DFT results

Calculations on V4SiSe8 (F-43m) with LDA yield a density of states within about 0.4 eV of the Fermi energy of 0.666 states/eV per atom, a spin polarization near the Fermi level of 2.47 % and a maximum spin magnetic moment on a single atom of 0.404 μB.
Calculations on AsCaMgPSr (Cmc2₁) with PET-OMat-S+D3(BJ) (machine-learned potential) yield a transverse wave speed c_T in a polycrystalline solid of 3.129 km/s and a θ_D^el of 353.9 K.
With HSE06, we obtain for AgNbO₃ (silver niobium oxide) (P4mm) an atomic volume of 12.5 A^3/atom. Experiment gives AgNbO3 (Pbcm) a volume of 12.15 Å³/atom (292 K, diffraction).
Calculations on Bi₆O₁₂W (R-3) (shear strain of +3% between the [1-100] and [11-20] directions) with PBEsol yield a static k value of 58.7.
Calculations on BrO₄Sb₂Sm (P4/mmm) with MACE-MPA-0 (machine-learned potential) yield an elastic tensor component C44 of 19.20 GPa, a Poisson's ratio (Voigt–Reuss–Hill average) of 0.315, a polycrystalline longitudinal sound velocity of 4.560 km/s, a transverse wave speed c_T in a polycrystalline solid of 2.369 km/s and a θ_D^el of 308.4 K.
Calculations on Sc2Pd2CuAu (Amm2) with HSE12s yield a calculated bandgap of 0.00 eV.
With PBEsol, we obtain for NaAlH₄ (sodium aluminum hydride) (Cmcm) a static k value of 6.8.
Calculations on AlAs₄GaIn₂ (I-4) with r²SCAN+SOC yield a calculated bandgap of 0.76 eV.
Calculations on In₂Te₅ (diindium pentatelluride) (C2/m) with HSE06+D3(BJ) yield an atomic volume of 31.8 A^3/atom. In experiments on In2Te5 (C2/c), the volume is 35.19 Å³/atom (diffraction).
With r²SCAN+rVV10, we obtain for Co7Cu (Fm-3m) a magnetization M of 1.62 μB/atom.
Calculations on AlGa₂O₆Pd₃ (C2/m) with MACE-MPA-0 (machine-learned potential) yield an atomic volume of 11.7 A^3/atom.
With LDA, we obtain for Y₂Ge₂O₇ (yttrium pyrogermanate) (C2/m) (+1% isotropic strain within the (001) plane) a calculated bandgap of 4.16 eV.